Calculated properties

compound  space group  case  measured  functional  remark  result
Al2B3N5  I-4m2, tetragonal  P = 2 GPa  -  DD-PBE0  -  computed bandgap energy 4.3 eV
TaPt5  P2/m, monoclinic  -  -  r²SCAN  -  D(E) averaged from about 0.4 eV below to about 0.4 eV above E_F 0.681 states/eV per atom
Al3P2As  P3m1, trigonal  P = 3 GPa  -  N12-SX  -  computed direct gap E_g,dir 3.382 eV
BaSrSn2Se4  P2/m  -  -  DD-r2SCANH  -  computed direct gap E_g,dir 1.825 eV
BaCu3O4  Cmmm, orthorhombic  -  -  PET-OMat-S (machine-learned potential)  without LO-TO splitting  maximum zone-center phonon frequency (no LO-TO splitting) 531 1/cm
La3Zn2Ga  Cmmm, orthorhombic  -  -  PET-OMat-S (machine-learned potential)  without LO-TO splitting  maximum zone-center phonon frequency (no LO-TO splitting) 131 1/cm
nickel metasilicate  R-3, rhombohedral  -  -  GGA-PBEsol  -  magnetic moment 0.4 Bohr magnetons per atom
wurtzite zinc telluride  P63mc, hexagonal  applied [1-100]–[11-20] shear of +3.38%  ZnTe (P63mc): band gap = 2.3 eV (nanostructure, micro-photoluminescence of single nanowires at room temperature)  GLLB-SC  -  computed bandgap energy 1.9 eV
BeMgGe2As4  I-42m, tetragonal  -  -  r²SCAN  -  min. optical phonon freq. at Γ (imag. as negative) 86.82 1/cm
Sr2AgZn  Amm2, orthorhombic  -  -  rVV10  doubtful: it includes the strain energy of another functional's geometry  formation enthalpy -0.3 eV/atom
GdCuO2  P63/mmc, hexagonal  -  -  HSE  -  computed bandgap energy 3.8 eV
Ti2TaAl3  Pmmm, orthorhombic  -  -  LDA  -  D(E) averaged from about 0.2 eV below to about 0.2 eV above E_F 0.645 states/eV per atom
SrSnF6  P312, trigonal  -  -  SevenNet-l3i5 (machine-learned potential)  -  incompressibility 25 GPa
NbRh2Al3  P4/mmm, tetragonal  -  -  r²SCAN  without LO-TO splitting  maximum zone-center phonon frequency (no LO-TO splitting) 400 1/cm
CaPdAl6  P4/mmm, tetragonal  under biaxial strain of -2.4% in the (001) plane  -  r²SCAN  -  D(E) averaged from about 0.2 eV below to about 0.2 eV above E_F 0.279 states/eV per atom; mean biaxial stress (tension positive) -2.442 GPa
V5In  Cmmm, orthorhombic  fixed V5Al cell  -  r²SCAN  -  D(E) averaged from about 0.2 eV below to about 0.2 eV above E_F 0.746 states/eV per atom; directionally averaged bare plasma frequency 3.499 eV; ρ_0λ averaged over transport directions 12.53 10⁻¹⁶ Ω m²
Mg4SiGe  R-3m, rhombohedral  -  -  PET-OMAD-S (machine-learned potential)  -  incompressibility 51 GPa
Zr2HfIn3  P4/mmm, tetragonal  -  -  r²SCAN  -  resistivity ρ at 300 K 15 μΩ cm
ZnY2  P4/mmm, tetragonal  -  -  PET-MAD-S 1.6 (machine-learned potential)  -  incompressibility 50 GPa
ZnAu2GeS2Se2  C2  -  -  r²SCAN  -  formation enthalpy -0.4 eV/atom
Nb2Pd3  Immm, orthorhombic  -  -  MACE-MPA-0 (machine-learned potential)  without LO-TO splitting  maximum zone-center phonon frequency (no LO-TO splitting) 178 1/cm
dititanium nitride  P-3m1, trigonal  -  -  AM05  -  D(E) averaged from about 0.2 eV below to about 0.2 eV above E_F 1.082 states/eV per atom; average v_F 2.085 10⁵ m/s
palladium diantimonide  Pnnm, orthorhombic  uniaxial strain ∥ [010]: +2.4%, transverse dimensions constant  -  HSE  -  D(E) averaged from about 0.2 eV below to about 0.2 eV above E_F 0.380 states/eV per atom; energy relative to the unstrained structure 7.957 meV per atom; stress along the uniaxial loading direction (positive for tension) 4.059 GPa
tetragonal manganese mononitride  -  +1.5% [110] uniaxial strain  unstrained MnN (θ, tetragonally distorted rocksalt, I4/mmm): ordered moment = 3.3 μB (for Mn, 298 K, neutron powder diffraction)  AM05  -  D(E) averaged from about 0.4 eV below to about 0.4 eV above E_F 0.448 states/eV per atom; maximum site-projected spin moment 3.159 μ_B
TiTaGaC  P-3m1  +3% biaxial strain in the (0001) plane  -  GGA-PBEsol  -  D(E) averaged from about 0.2 eV below to about 0.2 eV above E_F 0.334 states/eV per atom; energy relative to the unstrained structure 26.42 meV per atom; mean biaxial stress (tension positive) 9.859 GPa
BaIn2S2Se2  Cccm, orthorhombic  -  -  r²SCAN  without LO-TO splitting  maximum zone-center phonon frequency (no LO-TO splitting) 337 1/cm
Ti  Fddd  -  Ti (hexagonal): band gap = 0 eV (a metal, no gap)  r2SCAN+SOC  -  computed bandgap energy 0.0 eV
Ta3NbW2Cu2  Pmm2, orthorhombic  -  -  r2SCAN+rVV10  -  D(E) averaged from about 0.2 eV below to about 0.2 eV above E_F 0.837 states/eV per atom
MnGa  P213, cubic  -  -  LDA  -  D(E) averaged from about 0.2 eV below to about 0.2 eV above E_F 0.877 states/eV per atom; degree of spin polarisation around E_F -51.42 %; maximum site-projected spin moment 3.109 μ_B
HgTl2PbCl4  C2/m, monoclinic  under biaxial strain of -3% in the (100) plane  -  r2SCAN0  -  computed bandgap energy 3.2 eV
Ca5NbO6  C2/m, monoclinic  +1.2% [100] uniaxial strain  -  GGA-PBEsol  -  D(E) averaged from about 0.4 eV below to about 0.4 eV above E_F 0.476 states/eV per atom; energy relative to the unstrained structure 1.094 meV per atom; stress along the uniaxial loading direction (positive for tension) 2.321 GPa
CaMg2La  Immm, orthorhombic  -  -  HSE  -  computed bandgap energy 0.0 eV